Within BEEF-vdW, strontium hydroxide (Sr(OH)₂) (Pnma, No. 62) is found to have a formation energy from the elements of -1.85 eV atom⁻¹. Experimentally, it has a formation enthalpy of -959 kJ/mol (298 K).

Hg3AsS4Br (P63mc) was studied in r²SCAN, where its calculated E_g equals 1.80 eV. Measurements on it find an optical gap of 2.43 eV (taken as an indirect gap, at room temperature, from a Tauc plot of absorption, on a single crystal).

Mo₃Zn₂O₈ (P6₃mc, No. 186) was studied in r²SCAN+U, where its cell volume per atom equals 11.0 A^3/atom. In experiments on Mo3Zn2O8 (P63mc), the volume is 10.94 Å³/atom (diffraction).

Within vdW-DF-cx, LaSbS₂Br₂ (P2₁/c, No. 14) is found to have a lattice parameter along the a axis of 8.746 Å, a cell length b of 9.143 Å, a unit-cell edge length c of 16.926 Å and a ∠(a, c) of 104.57 °.

copper(I) thiocyanate (CuSCN) (Pbca, No. 61) was studied in r²SCAN+D4, where its formation energy from the elements equals 0.14 eV atom⁻¹.

Within GGA-PBE, FeSi-type AlPt is found to have a formation energy from the elements of -1.04 eV atom⁻¹. When it is measured, the formation enthalpy is -47.95 kcal/mol, or -1.04 eV/atom (298 K).

Within r²SCAN, calcite-type GaBO3 (R-3c) is found to have an E_coh of 5.82 eV atom⁻¹.

zinc-blende cadmium telluride was studied in r²SCAN (remark: without LO-TO splitting), where its highest-frequency Γ mode without LO–TO splitting equals 136 cm^-1. Experiment gives CdTe (F-43m) a highest zone-centre phonon of 141 cm⁻¹ (Raman scattering).

Sn₂Co₃S₂ (R3̄m, No. 166) was studied in AM05, where its sound velocity, longitudinal equals 5.27 km/s, its transverse elastic wave velocity equals 2.99 km/s and its Debye temperature equals 401 K.

Within G₀W₀@r²SCAN, olivine-type cadmium orthogermanate (on the r2SCAN structure) is found to have a calculated E_g of 3.27 eV. In experiments on it, the band gap is 3.15 eV (powder, photoelectrolysis spectra).

Within r²SCAN+rVV10, KInTe₂O₆ (Pnma, No. 62) is found to have a formation energy from the elements of -1.54 eV atom⁻¹.

Within revPBE, fluorite calcium fluoride (remark: of the electrons alone, at long wavelengths) is found to have an index of refraction (n) of 1.49 and a birefringence magnitude of 0.000. Experiment gives it a refractive index of 1.434 (fluorspar, at 589 nm). Experiment gives CaF2 (Fm-3m) a size of the birefringence of 0.0025 (evaporated film, from columnar microstructure, optic axis normal to film).